ZrCuSiAs (P4/nmm) by DFT-PBE -> cell parameter a 3.675 Å, lattice parameter c 9.688 Å, crystallographic density D_x 6.544 g/cm3, mean nearest-neighbour distance 2.607 Å, shortest interatomic distance 2.529 Å; vs lab value: a = 3.661, c = 9.604 Å (powder X-ray diffraction)
CdHg2S3 (P3m1), In substituting for Hg (site 1 of 2), 1 in 8 by DFT-PBEsol -> cell parameter a 4.168 Å, lattice parameter c 10.19 Å, average distance from the dopant site to its 4 nearest neighbors 2.507 Å, ΔV/V (per-atom volumes) 1.026 %
TiPtSi (Pnma) by DFT-r2SCAN -> cell parameter a 6.357 Å, b-axis lattice constant 3.794 Å, lattice parameter c 7.350 Å; vs lab value: a = 6.335, b = 3.801, c = 7.336 Å (powder XRD, on the paper's own axes)
LiAlS2 (C2) by PBE+D3(BJ) -> cell parameter a 5.524 Å, b-axis lattice constant 5.523 Å, lattice parameter c 4.824 Å, crystallographic density D_x 2.213 g/cm3, mean nearest-neighbour distance 2.312 Å, average bond length from Al to its 4 closest atoms 2.312 Å
cadmium, slab cut parallel to the (001) plane, with a thickness of about 11 Å by DFT-PBE -> cell parameter a 3.191 Å, mean nearest-neighbour distance 3.176 Å, separation of the outermost nuclei along the surface normal 9.201 Å
ordered Mg2Si0.5Ge0.5 (P4/mmm) by DFT-PBE -> cell parameter a 4.515 Å, lattice parameter c 6.386 Å
Cd2ZnSeTe2 (Imm2) by DFT (LDA) -> cell parameter a 4.313 Å, b-axis lattice constant 4.345 Å, lattice parameter c 18.46 Å, crystallographic density D_x 5.993 g/cm3, mean nearest-neighbour distance 2.615 Å, average bond length from Se to its 4 closest atoms 2.554 Å
TaNbO5 (Pmn21) by DFT (LDA) -> cell parameter a 3.811 Å, b-axis lattice constant 3.868 Å, lattice parameter c 12.90 Å, crystallographic density D_x 6.179 g/cm3, mean nearest-neighbour distance 1.886 Å, shortest interatomic distance 1.813 Å
Cd2STe (P3m1) by DFT-PBE -> cell parameter a 4.431 Å, lattice parameter c 7.272 Å, crystallographic density D_x 5.162 g/cm3, mean nearest-neighbour distance 2.645 Å, average bond length from Te to its 4 closest atoms 2.817 Å
ordered W0.25Mo0.75SSe (P3m1), P_Se (site 4 of 4), with 8.33% phosphorus by PBE+D3(BJ) -> cell parameter a 3.213 Å, lattice parameter c 24.56 Å, average distance from the dopant site to its 3 nearest neighbors 2.414 Å, ΔV/V (per-atom volumes) -1.013 %
ordered InSe0.75S0.25 (P3m1) by PBE+D3(BJ) -> cell parameter a 3.983 Å, lattice parameter c 16.56 Å
CaMn2O4 (Fddd) by DFT-PBE -> cell parameter a 6.860 Å, b-axis lattice constant 9.099 Å, lattice parameter c 10.90 Å
In2AlP3 (P3m1) by DFT-PBE -> cell parameter a 4.106 Å, lattice parameter c 10.07 Å
β-cristobalite silica (I-42d) by DFT-PBEsol -> cell parameter a 4.979 Å, lattice parameter c 7.339 Å, crystallographic density D_x 2.194 g/cm3, mean nearest-neighbour distance 1.621 Å, shortest interatomic distance 1.621 Å; vs lab value: a = 5.07, c = 7.17 Å (β-cristobalite); SiO2 (amorphous, fused quartz fiber): density = 2.2 g/cm³
ordered HgTe0.75S0.25 (P-43m), P_Te, 1 out of 12 by DFT-PBEsol -> cell parameter a 6.311 Å, average distance from the dopant site to its 4 nearest neighbors 2.469 Å, ΔV/V (per-atom volumes) -2.433 %
CdIn2Se4 (P-42m), Ga substituting for Cd, 1 in 4 by DFT-PBEsol -> cell parameter a 5.839 Å, lattice parameter c 5.791 Å, average distance from the dopant site to its 4 nearest neighbors 2.447 Å, ΔV/V (per-atom volumes) -0.226 %
Co2ZrSi2 (I4/mmm), Al_Si, 1 out of 10 by DFT-PBEsol -> cell parameter a 3.720 Å, lattice parameter c 9.599 Å, average distance from the dopant site to its 5 nearest neighbors 2.301 Å, ΔV/V (per-atom volumes) 1.004 %
Ga2Al2SnO8 (C2/m), P_O (next to 2 Al and 1 Sn), with 6.25% phosphorus by DFT-PBE -> cell parameter a 12.03 Å, b-axis lattice constant 3.193 Å, lattice parameter c 9.570 Å, average distance from the dopant site to its 3 nearest neighbors 2.343 Å, ΔV/V (per-atom volumes) 7.656 %
ordered Ga0.5Al0.5P0.5Sb0.5 (R3m) by DFT-PBE -> cell parameter a 4.157 Å, lattice parameter c 20.42 Å
ordered In0.5Ga0.5AlO3 (Cm) by DFT-PBEsol -> cell parameter a 12.44 Å, b-axis lattice constant 3.083 Å, lattice parameter c 5.838 Å
ordered ScGa0.5Al0.5O3 (R3), Ge_Ga, 1 out of 4 by DFT-PBE -> cell parameter a 5.170 Å, lattice parameter c 13.93 Å, average distance from the dopant site to its 6 nearest neighbors 2.099 Å, ΔV/V (per-atom volumes) 0.878 %
ordered Hf0.75Zr0.25O2 (Pmm2), N_O (site 3 of 6), with 3.12% nitrogen by DFT-PBEsol -> cell parameter a 3.575 Å, b-axis lattice constant 7.154 Å, lattice parameter c 5.173 Å, average distance from the dopant site to its 2 nearest neighbors 2.085 Å, ΔV/V (per-atom volumes) 0.336 %
molybdenum phosphide (P63/mmc) by DFT-PBEsol -> cell parameter a 3.202 Å, lattice parameter c 12.73 Å
Ta4CN (P-3m1) by DFT-PBEsol -> cell parameter a 3.095 Å, lattice parameter c 9.705 Å
Ba3W2O9 (R-3c) by DFT (LDA) -> cell parameter a 10.02 Å, lattice parameter c 13.69 Å; vs lab value: a = 10.136, c = 13.968 Å (diffraction)
ordered Si0.5Ge0.5O2 (Cmmm) by DFT-PBE -> cell parameter a 6.144 Å, b-axis lattice constant 6.207 Å, lattice parameter c 2.809 Å
ordered Si0.5Ge0.5 (Cm) by DFT-PBE -> cell parameter a 6.871 Å, b-axis lattice constant 3.967 Å, lattice parameter c 22.80 Å
ordered HfSSe0.5Te0.5 (P3m1), Y_Hf (6-fold site), 1 out of 8 by r2SCAN+D3(BJ) -> cell parameter a 3.763 Å, lattice parameter c 12.34 Å, average distance from the dopant site to its 6 nearest neighbors 2.741 Å, ΔV/V (per-atom volumes) 0.544 %
Co2NiSi6 (P-3m1) by DFT-PBEsol -> cell parameter a 3.759 Å, lattice parameter c 9.266 Å, crystallographic density D_x 5.054 g/cm3, mean nearest-neighbour distance 2.285 Å, shortest interatomic distance 2.266 Å
In4NAs2Sb (Pmm2), C_As (site 1 of 2), with 12.5% carbon by DFT-r2SCAN -> cell parameter a 4.171 Å, b-axis lattice constant 4.074 Å, lattice parameter c 11.87 Å, average distance from the dopant site to its 4 nearest neighbors 2.205 Å, ΔV/V (per-atom volumes) -3.471 %
TiSn2Se6, Al_Sn in a sheet, 1 out of 6 by DFT-PBE -> cell parameter a 3.704 Å, b-axis lattice constant 19.67 Å, separation of the outermost nuclei along the surface normal 3.245 Å, average distance from the dopant site to its 6 nearest neighbors 2.603 Å, per-atom area change ΔA/A_0 -2.122 %
SrLa (P-6m2) by DFT-PBEsol -> cell parameter a 3.853 Å, lattice parameter c 6.438 Å, crystallographic density D_x 4.544 g/cm3, mean nearest-neighbour distance 3.853 Å, shortest interatomic distance 3.853 Å